Formula & Space group & System & experiment & Method & Remark & Result \\
\hline
Ag12InAl3 & P4/mmm & neutral vacancy on the Ag sublattice (site 1 of 5), 32-atom supercell, referenced to the pure elements & - & HSE06 & doubtful: it includes the strain energy of another functional's geometry & defect formation energy 0.52 eV \\
cubic barium tin oxide & Pm-3m & Nb-on-Ba substitution, 1 in every 8 substituted & - & PBEsol & doubtful: the result may have an error that comes from the set-up or the analysis & average distance from the dopant site to its 12 nearest neighbors 2.717 Å \\
Co2Ga2Sn & P-3m1 & (0001) surface, 9.7 Å film & - & PBEsol & - & density of states within about 0.2 eV of the Fermi energy 0.720 states/eV per atom \\
Hf2MnIr & P4/mmm & (110) surface, 11.2 Å film & - & PBEsol & - & surface energy σ 2.37 J m⁻² \\
Cu2WO4 & P-1 & Ca-on-Cu substitution (site 1 of 5), 1 in every 8 substituted & - & r²SCAN & - & total magnetic moment per cell 1 μB \\
Bi2SbGaTe6 & Pm & sheet, layer number N = 1 & - & rVV10 & - & energy of cleavage 0.46 J m⁻² \\
Ta2Pd18InGa3 & I4/mmm & - & - & PBEsol & - & cell volume per atom 14.8 Å³/atom \\
strontium nitride hydride & Fd-3m & - & - & LDA & - & G_H 38.45 GPa; E_VRH 92.63 GPa; single-crystal elastic constant C11 104.8 GPa; single-crystal elastic constant C12 25.96 GPa; single-crystal elastic constant C44 37.82 GPa; Hill-averaged Poisson ratio 0.204 \\
MgPtAs & F-43m & - & - & HSE06 & - & density of states within about 0.2 eV of the Fermi energy 0.364 states/eV per atom; ⟨v_F⟩ 8.354 10⁵ m/s \\
Y4AlS6 & C2 & - & - & r²SCAN & - & average distance between Al and its 6 nearest neighbours 2.554 Å; average distance between Y and its 6 nearest neighbours 2.754 Å \\
In2Al3P5 & C2 & - & - & TASK & - & hole effective mass (harmonic mean over directions) 0.345 m₀ \\
YScCS & P63mc & (11-20) surface, 8.9 Å film & - & r2SCAN+SOC & - & VBM depth below vacuum 3.88 eV \\
Ni4Cu3Zn & I4/mmm & (100) surface, 9.9 Å film & - & HSE06 & - & calculated band gap 0.00 eV \\
ScPd2Ni & P4/mmm & neutral Pd-on-Sc antisite, 32-atom cell & - & MS0 & doubtful & total magnetic moment per cell 6.76 μB \\
neptunium(III) iodide & Cmcm & sheet, layer count 3 & - & r2SCAN+D3(BJ) & - & magnetic moment 1.00 μB per atom \\
SrCaMnSe3 & Cmcm & neutral vacancy on the Se sublattice (6-fold site), cell size N_atoms = 36 & - & r²SCAN & not the ground state & maximum displacement of a host atom from its unrelaxed position 0.309 Å \\
Bi2Sb4STe8 & Cm & - & - & SCAN+rVV10 & doubtful: it includes the strain energy of another functional's geometry & ΔH_f -0.13 eV atom⁻¹ \\
Hg6SSe5 & C2 & Sb-on-Se substitution (site 2 of 3), 1 in every 15 substituted & - & rVV10 & doubtful & energy of substitution 1.03 eV \\
(110) Au2AgZn surface & P4/mmm & 4.2 Å thick film & - & r2SCAN+SOC & - & surface energy σ 0.97 J m⁻² \\
Ba2TaN3 & C2/c & - & a = 6.13, b = 11.815, c = 13.263 Å (single crystal, X-ray diffraction, on the paper's own axes) & HSE06 & - & a-axis lattice constant 6.174 Å; lattice constant b 11.84 Å; length of lattice vector c 13.28 Å; mass density 6.812 g cm⁻³; mean nearest-neighbour (NN) spacing 2.204 Å; conventional-cell β 91.09 ° \\
Pd4CuSn & C2/m & (010) surface, 4.3 Å film & - & PBEsol & - & surface energy σ 1.76 J m⁻² \\
(010) BaMg2S3 surface & Immm & 10.3 Å thick film & - & PBEsol & - & VBM depth below vacuum 4.90 eV \\
Cu4Te2S & P2_1/m & neutral vacancy on the Cu sublattice (site 2 of 3), cell size N_atoms = 28 & - & r2SCAN+SOC & - & density of states within about 0.4 eV of the Fermi energy 0.488 states/eV per atom \\
U4ReOsAl6 & P-3m1 & (10-10) surface, 9.0 Å film & - & rVV10 & doubtful: the cells may differ in a second way, such as a distortion that only some of them made, so their differences needn't come from the stated change & magnetic moment 0.23 μB per atom \\
(110) RhCo surface & I4_1/amd & 9.0 Å thick film & - & r2SCAN+rVV10 & - & workfunction 4.54 eV \\
(11-20) Ti2In2N surface & R-3m & 9.4 Å thick film & - & SevenNet-0 (machine-learned potential) & - & surface energy σ 1.05 J m⁻² \\
Ga7P3As2Sb2 & Cm & Ge-on-P substitution (site 1 of 3), 1 in every 9 substituted & - & r2SCAN+D3(BJ) & - & calculated occupied-unoccupied gap 0.000 eV \\
Mg6AgAl & I4/mmm & - & - & PBEsol & - & cell volume per atom 20.5 Å³/atom \\
BaSrSbI & R3m & - & - & SevenNet-0 (machine-learned potential) & - & single-crystal elastic constant C44 12.21 GPa; Hill-averaged Poisson ratio 0.314; v_L (polycrystal) 3.259 km/s; S-wave velocity of the polycrystalline material 1.697 km/s; elastic Debye temperature θ_D 160.8 K \\
Bi2S2Se & - & As-on-Se substitution in a sheet, 1 in every 7 substituted & - & MACE-MPA-0 (machine-learned potential) & - & energy of substitution 1.26 eV \\
Co2Pd3Ni & P3m1 & - & - & r²SCAN & - & density of states within about 0.2 eV of the Fermi energy 0.904 states/eV per atom; spin polarization near the Fermi level -54.73 %; maximum local spin moment 2.078 μB \\
Ga5Al3N6P2 & Cm & Sn-on-P substitution (next to 3 Al and 1 Ga), 1 in every 4 substituted & - & r2SCAN+D3(BJ)-ATM & - & density of states within about 0.4 eV of the Fermi energy 0.039 states/eV per atom \\